Computed values

Q: What does DFT (r2SCAN) give for Pb2PtO6 in Pnnm?
A: The average volume per atom is 13.9 A^3/atom.

Task: estimate the r²SCAN+rVV10 result for CaIn2Bi in I-4m2.
Answer: EFG tensor eigenvalue V_zz for Ca -0.25 ×10²¹ V/m², electric field gradient asymmetry η at the calcium nucleus 0.00, Ca NQCC (absolute value) 0.246 MHz, highest ν_NQR(Ca) 0.053 MHz, EFG tensor eigenvalue V_zz for Bi -10.9 ×10²¹ V/m² and electric field gradient asymmetry η at the bismuth nucleus 0.00

Q: What does DFT (r2SCAN) give for Sr2Au3Ga4Ge in P-4m2?
A: The EFG tensor eigenvalue V_zz for Sr is 2.33 ×10²¹ V/m², the electric field gradient asymmetry η at the strontium nucleus is 0.83, the Sr NQCC (absolute value) is 17.2 MHz, the highest ν_NQR(Sr) is 2.70 MHz, the EFG tensor eigenvalue V_zz for Ge is -11.8 ×10²¹ V/m² and the electric field gradient asymmetry η at the germanium nucleus is 0.00.

Task: estimate the DFT (r2SCAN) result for MgRuSi in Fmmm.
Answer: imaginary part of the interband dielectric function at 3 eV 15 and imaginary part of the interband dielectric function at 5 eV 11

Task: estimate the DFT (r2SCAN) result for CaB4 in P4/mbm.
Answer: reflectance at a wavelength of 450 nm 27 %, reflectance at a wavelength of 550 nm 28 %, reflectance at a wavelength of 633 nm 28 % and reflectance at a wavelength of 650 nm 29 %

Q: What does r²SCAN+rVV10 give for SrAg2AlSe4 in I222?
A: The unscreened plasma energy of the conduction electrons is 2.15 eV, the lowest bare plasma energy over all polarisations is 1.91 eV, the lowest plasmon energy is 15.06 eV, the solar absorptance at zero transmittance is 76 %, the daylight transmittance of a 10 nm film is 78 % and the bandwidth of hyperbolic dispersion is 0.00 eV.

Q: What does DFT (r2SCAN) give for Ca6Ag5Zn in Cmmm?
A: The D(E_F) is 0.78 per eV per atom.

Task: estimate the DFT (r2SCAN) result for LaYSn in I4/mmm.
Answer: EFG tensor eigenvalue V_zz for La -1.62 ×10²¹ V/m², electric field gradient asymmetry η at the lanthanum nucleus 0.00, La NQCC (absolute value) 8.07 MHz, highest ν_NQR(La) 1.73 MHz, EFG tensor eigenvalue V_zz for Y 4.30 ×10²¹ V/m² and electric field gradient asymmetry η at the yttrium nucleus 0.94

Q: What does DFT (r2SCAN) give for CoRh5Ir4 in P4/mmm?
A: The Co 3d PDOS at E_F (states/eV/Co atom) is 0.97, the Rh 4d PDOS at E_F (states/eV/Rh atom) is 0.98 and the Ir 5d PDOS at E_F (states/eV/Ir atom) is 1.07.

Task: estimate the DFT (r2SCAN) result for Sc5ZrIr6 in Immm.
Answer: average atomic basin volume of scandium from Bader analysis 9.5 Å^3, average atomic basin volume of zirconium from Bader analysis 12.0 Å^3 and average atomic basin volume of iridium from Bader analysis 23.8 Å^3

Task: estimate the DFT (r2SCAN) result for ScMg2Ge in P4/mmm.
Answer: average atomic basin volume of scandium from Bader analysis 13.8 Å^3, average atomic basin volume of magnesium from Bader analysis 10.1 Å^3 and average atomic basin volume of germanium from Bader analysis 38.7 Å^3

Task: estimate the DFT (r2SCAN) result for Ag2In2Bi in P4/mbm.
Answer: D(E_F) 0.37 per eV per atom

Task: estimate the hybrid DFT (HSE06) result for Sr2InGaO5 in Cmc21.
Answer: calculated band-gap energy 3.88 eV

Q: What does hybrid DFT (HSE06) give for CsYbCoS3 in Cmcm?
A: The calculated E_g^dir is 2.11 eV.

Q: What does DFT (r2SCAN) give for Sr12Ag6Al in Im-3?
A: The reflectance at a wavelength of 450 nm is 57 %, the reflectance at a wavelength of 550 nm is 58 %, the reflectance at a wavelength of 633 nm is 59 % and the reflectance at a wavelength of 650 nm is 58 %.

Q: What does DFT (r2SCAN) give for Ti2CrAg in P4/mmm?
A: The stiffness matrix element C11 is 213 GPa, the stiffness matrix element C12 is 47.9 GPa, the stiffness matrix element C13 is 94.2 GPa, the stiffness matrix element C33 is 115 GPa, the stiffness matrix element C44 is 72.8 GPa and the stiffness matrix element C66 is 34.2 GPa.

Q: What does DFT (r2SCAN) give for Ca2Pt4Sn3Sb in P-4m2?
A: The density of states at the Fermi level with spin-orbit coupling is 0.42 per eV per atom.

Q: What does DFT (r2SCAN) give for Cu3Al in P4/mmm?
A: The ρλ along the worst axis is 7.30 ×10⁻¹⁶ Ω m².

Task: estimate the DFT (r2SCAN) result for NiPd2As4 in C2/m.
Answer: ε_1 at 633 nm -8.4 and ε″(633 nm) 27

Task: estimate the DFT (r2SCAN) result for the 119Sn Mössbauer spectrum of Ni9Al2Sn in P4/mmm.
Answer: δ(Sn) relative to CaSnO3 or SnO2 1.43 mm/s, Sn Mössbauer ΔE_Q -0.23 mm/s, EFG tensor eigenvalue V_zz for Sn 2.76 ×10²¹ V/m² and electric field gradient asymmetry η at the tin nucleus 0.00

Q: What does DFT (r2SCAN) give for Mg2TiRh4Ga in P4/mmm?
A: The number of 4p electrons per gallium atom in filled states is 2.5 and the occupied Ga 4p band center relative to the Fermi level is -3.59 eV.

Q: What does DFT (r2SCAN) give for Gd3Pt2Si4 in C2/m?
A: The formation enthalpy is -1.10 eV per atom.

Task: estimate the r²SCAN+rVV10 result for TmTe3 in Cmcm.
Answer: volume-normalized absorption cross section of a small nanosphere in water (400–700 nm) 23 μm²/μm³ and volume-normalized absorption cross section of a small nanosphere in water (700–1350 nm) 1.9 μm²/μm³

Task: estimate the hybrid DFT (HSE06) result for TlVPS5 in C2/m.
Answer: calculated E_g^dir 1.48 eV and calculated band gap with SOC 1.37 eV

Q: What does r²SCAN+U give for Ba3CrTi2O9 in C2/m?
A: The net magnetic moment μ is 0.00 μB/atom.

Q: What does DFT (r2SCAN) give for AgPtF6 in C2/c?
A: The stiffness matrix element C46 is 7.8 GPa.

Q: What does DFT (r2SCAN) give for PbTe5O11 in C2/c?
A: The electron effective mass is 3.10 m_e.

Task: estimate the DFT (r2SCAN) result for Y2Ge in Cmcm.
Answer: ρλ along the worst axis 82.5 ×10⁻¹⁶ Ω m²

Q: What does DFT (r2SCAN) give for CaBeB2O5 in P21/c?
A: The density of states effective mass for electrons is 0.92 m_e, the CB effective density of states at 300 K is 2.2e+19 per cm³, the energy separation between the two lowest conduction bands is 0.00 eV, the hole eff. mass is 7.3 m_e, the density-of-states mass m_d* for holes is 11 m_e and the N_V (300 K) is 9e+20 per cm³.

Task: estimate the DFT (r2SCAN) result for Rb2Na3InO4 in Pnnm.
Answer: energy separation ΔE to the next valence band 0.00 eV

Measurements on K2Cu2ThS4 (C2/m) find a band gap of 2.17 eV (optical measurement).
Q: What does hybrid DFT (HSE06) give for K2Cu2ThS4 in C2/m?
A: The calculated band-gap energy is 1.95 eV.

Q: What does r²SCAN shifted to the HSE06 gap give for δ-Ho2S3?
A: The refractive index in the long-wavelength limit is 2.45, the clamped-ion dielectric permittivity ε(∞) is 5.98, the index of refraction at 589 nm is 2.59, the birefringence Δn at long wavelengths is 0.030, the Δn at 589 nm is 0.045 and the photon energy hν at the 1 per micron onset of direct absorption is 3.06 eV.